Q: What does SevenNet-l3i5 (machine-learned potential) give for MoPd4 (I4/m)?
A: The G_Hill is 47.20 GPa, the Hill-averaged Young's modulus is 129.9 GPa, the elastic constant C11 is 232.0 GPa, the elastic constant C12 is 134.0 GPa, the elastic constant C13 is 160.4 GPa and the elastic constant C33 is 203.8 GPa.

Task: estimate the DFT-r2SCAN result for Cd2Pb2SeSTe2 (#6) (remark: doubtful).
Answer: electron effective mass m* 0.19 m₀

Q: What does DFT-PBEsol give for Ca2RbCsAsSb (#99)?
A: The static dielectric constant is 12.

Task: estimate the DFT-PBEsol result for YLiOSe (#160).
Answer: electron effective mass m* 0.45 m₀

Task: estimate the LAK result for Tl2YLaS4 (#10).
Answer: electron effective mass m* 1.40 m₀

Q: What does r2SCAN+rVV10 give for PtWTi2 (#225)?
A: The cell volume per atom is 15 Å³/atom.

Task: estimate the DFT-PBEsol result for Cu2Ni3Y (#191).
Answer: elastic constant C33 293.6 GPa, elastic constant C44 68.76 GPa, VRH Poisson's ratio 0.302, polycrystalline longitudinal sound velocity 5.564 km/s, vt (polycrystal) 2.962 km/s and elastic Debye temperature θD 414.4 K

Task: estimate the MS2 result for CdLiSBr (#156).
Answer: calculated Eg^dir 2.223 eV

Q: What does rev-vdW-DF2 give for PtZrHfSe6 (#156)?
A: The cell volume per atom is 24 Å³/atom.

Task: estimate the DFT (LDA) result for Al2GaN3 (#119) (-1% biaxial strain in the (001) plane).
Answer: electron effective mass m* 0.38 m₀

Task: estimate the r2SCAN+D3(BJ) result for ZnHfO3 (R3c).
Answer: enthalpy of formation -2.9 eV/atom

Q: What does M11-L give for MoLa6O12 (#148) (at 4 GPa)?
A: The calculated VBM–CBM gap is 2.7 eV.

Q: What does sX-LDA give for Cd3ZnSe4 (I-42m)?
A: The cell volume per atom is 26 Å³/atom.

Task: estimate the DFT-r2SCAN result for SrBr2 (#136).
Answer: cell volume per atom 39 Å³/atom
As measured, SrBr2 (P4/n) has a volume of 32.22 Å³/atom (diffraction).

Task: estimate the r2SCAN+D3(BJ) result for VWS2Se2 (#187).
Answer: lowest optical phonon frequency at Γ (imaginary shown as negative) 24.89 cm⁻¹

Q: What does DFT (LDA) give for α-Bi2O3?
A: The calculated VBM–CBM gap is 2.1 eV.
When it is measured, the band gap is 2.8 eV (approximate).

Task: estimate the rVV10 result for fluorite-type SrCl2.
Answer: calculated VBM–CBM gap 4.9 eV
In the lab, it shows a band gap of 7.5 eV (Cl K and L2).

Task: estimate the PBEsol+DMFT result for Mg2NiO3 (Immm).
Answer: largest long-lived d-shell local moment in the paramagnetic state 1.882 μ_B and maximum instantaneous local moment of a d shell 1.911 μ_B

Q: What does EAM (force field) give for Cu2CoPt6W3 (#65)?
A: The G_Hill is 48.01 GPa, the Hill-averaged Young's modulus is 133.0 GPa, the highest phonon frequency at q = 0 for the cell used in the calculation is 206.6 cm⁻¹, the enthalpy of mixing ΔH_mix from the P4/mmm end members WPt2Cu and WPt2Co is 0.817 meV atom⁻¹, the VRH Poisson's ratio is 0.385 and the polycrystalline longitudinal sound velocity is 3.785 km/s.

Q: What does DFT-PBEsol give for ScSbO4 (#14) (remark: without LO-TO splitting)?
A: The highest Γ-point phonon frequency is 755 cm⁻¹.

Q: What does DFT-PBEsol give for AlGa2ScN4 (#156) (-4.5% biaxial strain in the (0001) plane)?
A: The cell volume per atom is 11 Å³/atom.

Q: What does DFT-r2SCAN give for PbSn3Si2 (#44) (remark: without LO-TO splitting)?
A: The highest Γ-point phonon frequency is 324 cm⁻¹.

Q: What does DFT (LDA) give for In2Sn (C2/m) (remark: doubtful)?
A: The electronic DOS in a window of about ±0.2 eV centered on the Fermi energy is 0.445 states/eV per atom.

Task: estimate the DFT-r2SCAN result for Ga3BP4 (#115).
Answer: electron effective mass m* 0.35 m₀

Q: What does DFT-PBEsol give for ZnCdSSe (#156)?
A: The cell volume per atom is 24 Å³/atom.

Q: What does HSE06+D3(BJ) give for rhombohedral MoS2 (-2.4% biaxial strain in the (0001) plane)?
A: The calculated VBM–CBM gap is 1.6 eV.

Task: estimate the DFT-r2SCAN result for CaAuB (P-6m2) (remark: doubtful).
Answer: mean carrier speed at the Fermi energy 5.875 10⁵ m/s and ρλ along the c-axis 19.26 10⁻¹⁶ Ω m²

Task: estimate the DFT-r2SCAN result for Na2RbBN2 (#139).
Answer: orientationally averaged effective hole mass (harmonic average) 2.422 m₀

Task: estimate the DFT (LDA) result for WAlS4 (Cmmm).
Answer: electronic DOS in a window of about ±0.2 eV centered on the Fermi energy 0.584 states/eV per atom

Q: What does optB86b-vdW give for CaZn2Se3 (P3m1)?
A: The electron effective mass m* is 0.12 m₀.

Q: What does DFT-r2SCAN give for CuMg4Si (#97)?
A: The electronic DOS in a window of about ±0.2 eV centered on the Fermi energy is 0.333 states/eV per atom, the direction-averaged ωp is 5.533 eV, the Drude plasma frequency for light polarized in the basal plane is 5.253 eV, the c-axis Drude plasma frequency is 6.055 eV, the direction-averaged ρλ is 13.72 10⁻¹⁶ Ω m² and the in-plane ρλ product is 14.65 10⁻¹⁶ Ω m².

Task: estimate the AM05 result for ZnPb2SeS2 (#15) (remark: doubtful).
Answer: electron effective mass m* 0.26 m₀